DFT results

* AcLaTl₂SeS₃ (space group Pm): MACE-MPA-0 (machine-learned potential) volume 31.7 Å³/atom
* LiAg (space group R-3m): DFT-PBEsol volume 15.8 Å³/atom; vs lab value: LiAg (Pm-3m): volume = 15.90 Å³/atom (diffraction)
* RbSrCaO₆I (space group R3): DFT-PBEsol volume 16.0 Å³/atom
* AuCOBr (space group Pmmn): rVV10 volume 24.3 Å³/atom
* antiperovskite Sr3SnO (space group Pm-3m), +1.2% biaxial strain in the (001) plane: N12 volume 27.0 Å³/atom
* B₇N₆P (space group R3m): DFT-PBEsol volume 6.5 Å³/atom
* Ca₂Au₂CoNiP₄ (space group C222): hybrid DFT (HSE06) volume 16.8 Å³/atom
* Au₃AsTe₄ (space group I-42m), (001) in-plane biaxial strain of +0.75%: PET-OMAD-S (machine-learned potential) volume 30.3 Å³/atom